Calculated properties

According to GGA-PBEsol, TaNbN2 in P3m1 (+2% uniaxial strain along [11-20]) has a mean atomic volume of 10.6 Å3/atom.

At the GGA-PBE level, Ge3Si in P3m1 (-1% uniaxial strain along [0001]) shows a mean atomic volume of 22.8 Å3/atom.

According to EAM (force field), Fe5Co2PtNi2 in P4/mmm (remark: doubtful: it relaxed to a cell whose proportions differ from the given one's by over 8%) has a mean atomic volume of 11.5 Å3/atom.

At the PET-OMat-S (machine-learned potential) level, ZnPtF6 in R-3 (+1% uniaxial strain along [11-20]) shows a mean atomic volume of 13.3 Å3/atom. In the lab, unstrained ZnPtF6 (R-3) shows a volume of 12.37 Å³/atom (diffraction).

According to SevenNet-0 (machine-learned potential), Sn3GeO8 in Pmmm has a mean atomic volume of 11.9 Å3/atom.

According to MACE-MPA-0 (machine-learned potential), Ca2CdZnO4 in Pmm2 has a mean atomic volume of 13.0 Å3/atom.

At the DFT-LDA level, Cd8SSe7 in Pm shows a mean atomic volume of 26.9 Å3/atom.

According to GGA-PBEsol, TiWN in P3m1 has a mean atomic volume of 11.9 Å3/atom.

According to PBE+D3(BJ), AlBP2 in P-6m2 has a mean atomic volume of 19.9 Å3/atom.

According to SevenNet-l3i5 (machine-learned potential), SrSnP in P4/nmm has a mean atomic volume of 29.1 Å3/atom.

According to rigid-ion Morse (force field), MgZnO2 in P4/mmm has a mean atomic volume of 9.3 Å3/atom.

According to r2SCAN meta-GGA, Sn5Si7 in Cm has a mean atomic volume of 25.8 Å3/atom.

At the PET-MAD-S 1.6 (machine-learned potential) level, PbMgSSe in R3m (at 4 GPa) shows a mean atomic volume of 25.5 Å3/atom.

At the GGA-PBE level, BeLa2Sb2Te in P-6m2 shows a mean atomic volume of 39.1 Å3/atom.

At the GGA-PBEsol level, Ta2O5 in Pmmn (+0.75% uniaxial strain along [010]) shows a mean atomic volume of 13.9 Å3/atom. Experiment gives unstrained Ta2O5 (Pmmm) a volume of 12.73 Å³/atom (diffraction).

According to RPBE+D3, GaAlNP in Pmc2_1 (-1.5% biaxial strain in the (001) plane) has a mean atomic volume of 15.2 Å3/atom.

According to rev-vdW-DF2, HfZrSe4 in C2/m (+1% biaxial strain in the (100) plane) has a mean atomic volume of 25.8 Å3/atom.

According to PBE+D3(BJ), 1T-HfS2 in P-3m1 (-1.5% biaxial strain in the (0001) plane) has a mean atomic volume of 21.0 Å3/atom.

According to CHGNet 0.3.0 (machine-learned potential), KCr3O8 in C2/m has a mean atomic volume of 15.9 Å3/atom. In the lab, it shows a volume of 14.89 Å³/atom (diffraction).

At the r2SCAN meta-GGA level, Li2RhPtGa4 in R-3m shows a mean atomic volume of 13.9 Å3/atom.

According to PET-MAD-S 1.6 (machine-learned potential), TaSi3C4 in P3m1 (+1.6% uniaxial strain along [0001]) has a mean atomic volume of 11.4 Å3/atom.

At the MACE-MPA-0 (machine-learned potential) level, Mn3SnC in Pm-3m (-1.2% biaxial strain in the (111) plane) shows a mean atomic volume of 12.2 Å3/atom.

At the SevenNet-0 (machine-learned potential) level, FeCo4Ni in P3m1 shows a mean atomic volume of 10.9 Å3/atom.

At the GGA-PBE level, WTiO4 in Cmmm (-0.5% biaxial strain in the (100) plane) shows a mean atomic volume of 11.0 Å3/atom.

At the PET-OMat-S (machine-learned potential) level, RbMnTe2 in I-4m2 (+1% biaxial strain in the (100) plane) shows a mean atomic volume of 35.7 Å3/atom.

According to PET-OMAD-S (machine-learned potential), Ti3Al in P63/mmc has a mean atomic volume of 16.1 Å3/atom. In experiments on it, the volume is 16.72 Å³/atom (300 K, diffraction).

At the r2SCAN meta-GGA level, L10 MnGa shows a mean atomic volume of 13.6 Å3/atom.

According to PET-OMat-S (machine-learned potential), CoZnTe2 in P-3m1 (+1.5% uniaxial strain along [11-20]) has a mean atomic volume of 20.6 Å3/atom.

At the AM05 level, In2AsP in P3m1 (+2% biaxial strain in the (0001) plane) shows a mean atomic volume of 27.7 Å3/atom.

At the RPBE level, rubidium auride in Pm-3m shows a mean atomic volume of 42.6 Å3/atom. Measurements on it find a volume of 34.64 Å³/atom (diffraction).

At the GGA-PBE level, Li5TaO5 in C2/m (+1.6% uniaxial strain along [100]) shows a mean atomic volume of 10.1 Å3/atom.

According to GGA-PBEsol, GaAl5P3As3 in P3m1 has a mean atomic volume of 21.6 Å3/atom.